AgP$_2$VS$_6$, P-site Mg in a sheet, 1 in 4; HSE06 (remark: not the ground state); cell length a: 6.085 Å; length of lattice vector b: 10.96 Å; thickness excluding van der Waals radii: 4.399 Å; average distance from the dopant site to its 4 nearest neighbors: 2.456 Å; relative change in area per atom: 3.771 %
orthorhombic Ca$_2$Ni$_4$AlSi$_3$ [No. 21], Si-site Sb (4-fold site), 1 in 9; r2SCAN; cell length a: 5.646 Å; length of lattice vector b: 5.661 Å; c: 9.772 Å; average distance from the dopant site to its 4 nearest neighbors: 2.537 Å; ΔV/V (per-atom volumes): 2.372 %
monoclinic LaVOSe$_2$ [No. 12], vanadium-site Mn (12-fold site), 1 in 6; r2SCAN; cell length a: 11.70 Å; length of lattice vector b: 3.905 Å; c: 8.495 Å; average distance from the dopant site to its 2 nearest neighbors: 1.946 Å; ΔV/V (per-atom volumes): 0.056 %
cubic zinc telluride, Zn-site Re, 1 in 16; r2SCAN; cell length a: 6.110 Å; average distance from the dopant site to its 4 nearest neighbors: 2.597 Å; ΔV/V (per-atom volumes): -0.155 %
orthorhombic Y$_4$Sc$_3$InN$_8$ [No. 44], Y-site Hf (site 4 of 4), 1 in 8; r2SCAN; cell length a: 4.713 Å; length of lattice vector b: 4.713 Å; c: 18.78 Å; average distance from the dopant site to its 6 nearest neighbors: 2.269 Å; ΔV/V (per-atom volumes): -1.788 %
monoclinic AsS (arsenic monosulfide) [No. 12]; rVV10; cell length a: 12.93 Å; length of lattice vector b: 3.457 Å; c: 4.381 Å
orthorhombic GaAl$_6$N$_7$ [No. 44], Al-site Si (site 3 of 3), 8.33% Si; r2SCAN; cell length a: 3.093 Å; length of lattice vector b: 21.65 Å; c: 4.373 Å; average distance from the dopant site to its 4 nearest neighbors: 1.779 Å; ΔV/V (per-atom volumes): -0.879 %
AuHoNi<sub>4</sub> [No. 216], lutetium substituting for holmium (Lu<sub>Ho</sub>), 1 in 4; PBEsol; cell length a: 6.844 Å; average distance from the dopant site to its 16 nearest neighbors: 2.861 Å; ΔV/V (per-atom volumes): -0.443 %
orthorhombic B$_4$PAs$_2$Sb [No. 25]; r2SCAN; cell length a: 3.415 Å; length of lattice vector b: 3.418 Å; c: 9.716 Å
orthorhombic FeW$_{15}$B$_8$ [No. 44]; r2SCAN; cell length a: 7.861 Å; length of lattice vector b: 9.450 Å; c: 7.825 Å
hexagonal Y$_6$PtIn$_2$ [No. 189], In-site Al, 1 in 6; r2SCAN; cell length a: 8.636 Å; c: 3.904 Å; average distance from the dopant site to its 9 nearest neighbors: 3.249 Å; ΔV/V (per-atom volumes): -0.818 %
Ga3Al3N4P2 [P3m1], S substituting for N (site 3 of 4), 1 in 12; r2SCAN; cell length a: 3.397 Å; c: 16.93 Å; average distance from the dopant site to its 4 nearest neighbors: 2.352 Å; ΔV/V (per-atom volumes): 4.014 %
trigonal Co$_2$AlSi$_2$ [No. 164], Si-site Be, 25% Be; r2SCAN; cell length a: 3.880 Å; c: 4.548 Å; average distance from the dopant site to its 11 nearest neighbors: 2.501 Å; ΔV/V (per-atom volumes): -1.464 %
Ti4MoIr5 [P4/mmm]; r2SCAN; cell length a: 2.883 Å; c: 17.85 Å; density ρ: 13.97 g/cm³; nearest-neighbor distance averaged over all atoms: 2.696 Å; min. internuclear distance: 2.686 Å
Ba3NiO4 [R-3c], Na substituting for Ba, 1 in 12; r2SCAN; cell length a: 7.815 Å; c: 16.57 Å; average distance from the dopant site to its 7 nearest neighbors: 2.850 Å; ΔV/V (per-atom volumes): -0.979 %
monoclinic CaGeTe$_2$ [No. 6], Ge-site Ga, 1 in 8; r2SCAN; cell length a: 4.530 Å; length of lattice vector b: 4.327 Å; c: 6.366 Å; average distance from the dopant site to its 3 nearest neighbors: 2.845 Å; ΔV/V (per-atom volumes): -0.243 %
MgCu$_3$Zn$_2$, film, in (10-10) orientation,, about 11 Å thick; PBEsol; cell length a: 4.143 Å; length of lattice vector b: 10.85 Å; nearest-neighbor distance averaged over all atoms: 2.475 Å; thickness excluding van der Waals radii: 9.432 Å
TaAlB [C2/c], Cl substituting for B, 1 in 10; r2SCAN; cell length a: 3.265 Å; length of lattice vector b: 14.53 Å; c: 3.223 Å; average distance from the dopant site to its 2 nearest neighbors: 2.308 Å; ΔV/V (per-atom volumes): 2.408 %
PdSe2 [Pa-3], Ti substituting for Pd, 1 in 8; r2SCAN; cell length a: 6.232 Å; average distance from the dopant site to its 6 nearest neighbors: 2.565 Å; ΔV/V (per-atom volumes): -0.235 %
Nb3Sb2Te5 [I-43m], Ta substituting for Nb, 1 in 12; r2SCAN; cell length a: 9.894 Å; average distance from the dopant site to its 9 nearest neighbors: 2.929 Å; ΔV/V (per-atom volumes): -0.009 %
IrB [P63/mmc]; r2SCAN; cell length a: 3.486 Å; c: 3.984 Å
Sn4S3SeTe4 [P3m1]; r2SCAN+D3(BJ); cell length a: 3.907 Å; c: 25.26 Å
trigonal Lu$_2$O$_2$S (lutetium oxysulfide) [No. 164]; r2SCAN; cell length a: 3.700 Å; c: 6.479 Å; vs experiment: a = 3.709, c = 6.486 Å (La2O3 type)
monoclinic H$_2$FePO$_5$ [No. 15]; HSE06 (remark: not the ground state); cell length a: 6.655 Å; length of lattice vector b: 7.841 Å; c: 7.441 Å
cubic tin dioxide [No. 205]; HSE06; cell length a: 5.087 Å
B2 PdCu [Pm-3m], Lu substituting for Pd, 1 in 16; r2SCAN; cell length a: 2.998 Å; average distance from the dopant site to its 8 nearest neighbors: 2.699 Å; ΔV/V (per-atom volumes): 1.893 %
triclinic CoSb$_2$O$_3$Br$_2$ [No. 2]; r2SCAN+rVV10 (remark: not the ground state); cell length a: 5.255 Å; length of lattice vector b: 7.851 Å; c: 7.990 Å; density ρ: 5.249 g/cm³; nearest-neighbor distance averaged over all atoms: 2.172 Å; mean interlayer distance: 7.750 Å; vs experiment: a = 5.306, b = 7.812, c = 8.063 Å (single crystal, single-crystal X-ray diffraction, on the paper's own axes)
hexagonal perovskite Ba$_5$Nb$_4$O$_{15}$; r2SCAN; cell length a: 5.811 Å; c: 11.82 Å; vs experiment: a = 5.795, c = 11.788 Å (293 K, powder X-ray diffraction)
tetragonal AgCu$_2$I$_4$ [No. 111], Cu-site Zn, 1 in 8; r2SCAN; cell length a: 6.009 Å; c: 6.389 Å; average distance from the dopant site to its 4 nearest neighbors: 2.635 Å; ΔV/V (per-atom volumes): 1.178 %
orthorhombic magnesium germanium nitride, Mg-site Zn, 1 in 8; HSE06; cell length a: 5.488 Å; length of lattice vector b: 6.576 Å; c: 5.167 Å; average distance from the dopant site to its 4 nearest neighbors: 2.066 Å; ΔV/V (per-atom volumes): -0.360 %
monoclinic Sc$_3$AlO$_6$ [No. 12], Sc-site Y (5-fold site), 1 in 12; HSE06; cell length a: 9.177 Å; length of lattice vector b: 5.345 Å; c: 5.125 Å; average distance from the dopant site to its 5 nearest neighbors: 2.277 Å; ΔV/V (per-atom volumes): 0.901 %
orthorhombic BaGe$_2$ (barium digermanide) [No. 62], Ge-site Bi (site 1 of 3), 1 in 32; r2SCAN; cell length a: 9.156 Å; length of lattice vector b: 6.872 Å; c: 11.75 Å; average distance from the dopant site to its 3 nearest neighbors: 2.828 Å; ΔV/V (per-atom volumes): 0.610 %